Computed values

BaLaO6PPb (space group F-43m, No. 216), +3% (001) biaxial strain
functional: AM05
calculated bandgap energy: 2.63 eV

GaGeSbSe4 (space group I-4m2, No. 119), under 3 GPa
functional: PW91
density of states within about 0.2 eV of the Fermi energy: 0.277 states/eV per atom

ordered Mg0.5Cd0.5Te (space group P3m1, No. 156), shear strain of +3% between the [1-100] and [0001] directions
functional: HSE06@PBE
calculated bandgap energy: 1.93 eV

ordered SnS1.5Se0.5, two-dimensional crystal, in-plane ε_xx = ε_yy = +2%
functional: HSE06@PBE
calculated smallest direct gap: 2.000 eV

Nb2Se5 (space group I4/mmm, No. 139)
functional: SevenNet-l3i5 (machine-learned potential)
elastic modulus C11: 52.97 GPa
elastic modulus C12: 55.30 GPa
elastic modulus C13: 31.54 GPa
elastic modulus C33: 44.50 GPa
elastic modulus C44: 5.89 GPa

Al8Mn4Sc (space group I4/mmm, No. 139)
functional: MACE-MPA-0 (machine-learned potential)
average volume per atom: 14.6 Å3/atom
measured: volume = 14.99 Å³/atom (diffraction)

Ta3NbO10 (space group Pm)
functional: DFT (LDA)
average volume per atom: 13.5 Å3/atom

ordered W0.75Mo0.25Se2 (space group P-6m2, No. 187), -3% (0001) biaxial strain
functional: PBE+D3(BJ)
orientationally averaged effective hole mass (harmonic average): 0.598 mₑ
E_strain: 27.74 meV/atom
mean in-plane stress (negative in compression): -7.778 GPa

AlPt3SnZn3 (space group Amm2, No. 38)
functional: LAK
calculated bandgap energy: 0.00 eV

β-NOTa, +0.8% (010) biaxial strain
functional: DFT (LDA)
length of lattice vector a: 4.968 Å
length of lattice vector b: 4.975 Å
c: 5.192 Å
calculated density: 11.08 g cm⁻³
⟨d_NN⟩: 2.014 Å
minimum first-shell distance around N: 2.043 Å
measured: NOTa (baddeleyite (monoclinic), P21/c): a = 4.967, b = 5.035, c = 5.183 Å (300 K, powder XRD, on the paper's own axes)

CaH8Mg3 (space group Immm, No. 71), under 1.5 GPa
functional: DFT-PBEsol
orientationally averaged effective hole mass (harmonic average): 0.792 mₑ

Mo2N3W (space group C2/m, No. 12), +2% (001) biaxial strain
functional: DFT-PBEsol
longest W–X distance (X = first-shell neighbor): 2.176 Å
strain component in the direction normal to (001): -1.171 %

NbO6Sr2Zr (space group P4/mmm, No. 123)
functional: SevenNet-0 (machine-learned potential)
average volume per atom: 14.3 Å3/atom

HgInS (space group P4/mmm, No. 123)
functional: DFT (r2SCAN)
remark: doubtful
density of states within about 0.4 eV of the Fermi energy: 0.388 states/eV per atom

Hf2N2Se (space group P-3m1, No. 164)
functional: DFT-PBEsol
calculated smallest direct gap: 1.750 eV

Co4F2O9Pb2 (space group C2/m, No. 12)
functional: DFT (r2SCAN)
magnetic moment per atom: 0.59 Bohr magnetons per atom

ordered Si0.1Ge0.9 (space group Imm2, No. 44)
functional: DFT-PBEsol
remark: doubtful: the gap is so narrow that the bands may be inverted
m_e*: 0.11 mₑ

HfO8Si2Sn (space group Imm2, No. 44), under 5 GPa
functional: PET-MAD-S 1.6 (machine-learned potential)
average volume per atom: 9.8 Å3/atom

Al2Mg3N4 (space group C2/c, No. 15), -1.2% uniaxial deformation along [100]
functional: r²SCAN0
calculated bandgap energy: 5.29 eV

Cu (space group Fm-3m)
functional: DFT-PBEsol
average volume per atom: 11.4 Å3/atom
measured: volume = 11.81 Å³/atom (diffraction)

NbO8TaY2 (space group Pnc2, No. 30)
functional: MACE-MPA-0 (machine-learned potential)
average volume per atom: 13.2 Å3/atom

GaGe2SbTe5 (space group P3m1, No. 156), -0.8% (0001) biaxial strain
functional: rev-vdW-DF2
length of lattice vector a: 4.161 Å
c: 16.92 Å
calculated density: 6.380 g cm⁻³
⟨d_NN⟩: 2.920 Å
minimum first-shell distance around Ge: 2.924 Å
longest Ge–X distance (X = first-shell neighbor): 3.000 Å

Ag3AsSe3 (space group R3c, No. 161), under 3 GPa
functional: DFT (r2SCAN)
average volume per atom: 21.9 Å3/atom
measured: Ag3AsSe3 (R3c) at ambient pressure: volume = 23.06 Å³/atom (diffraction)

Ge2Sn (space group I4/mmm, No. 139)
functional: GFN1-xTB (tight binding)
bulk modulus: 140 GPa